Task: estimate the PW91 result for Ag4CuNiIn2 [Pmm2].
Answer: N(E) within ~0.2 eV of EF 0.399 states/eV per atom

Task: estimate the PW91 result for cubic PbZrO3 [Pm-3m, No. 221].
Answer: V/N 14.6 Å3/atom
Experimentally, PbZrO3 (Pbam) has a volume of 14.25 Å³/atom (300 K, diffraction).

Q: What does GGA-PBEsol give for Zn3S2Se [Cm]?
A: The V/N is 20.3 Å3/atom.

Q: What does r²SCAN give for cubic perovskite KTaO3 ((111) in-plane biaxial strain of +2.4%) (remark: doubtful: the result may have an error that comes from the set-up or the analysis)?
A: The electron effective mass is 0.43 m_0.
In the lab, unstrained KTaO3 (perovskite, Pm-3m) shows an electron mass of 0.69 m_e.

Q: What does revPBE give for WP [P-6m2, No. 187]?
A: The V/N is 14.8 Å3/atom.
Experiment gives WP (Pnma) a volume of 14.39 Å³/atom (diffraction).

Q: What does GGA-PBEsol give for Rh2P [Pnma, No. 62] (using the Co2P cell parameters)?
A: The N(E) within ~0.4 eV of EF is 0.440 states/eV per atom.

Q: What does GGA-PBE give for Cs2PbCdBr6 [P4/mmm, No. 123] (under 1.5 GPa pressure)?
A: The V/N is 37.1 Å3/atom.

Task: estimate the GGA-PBE result for MgCu2 [I4/mmm, No. 139] (-3% uniaxial strain parallel to [100]) (remark: doubtful).
Answer: c-axis length 8.751 Å and longest center-to-vertex distance in the Cu coordination polyhedron 3.265 Å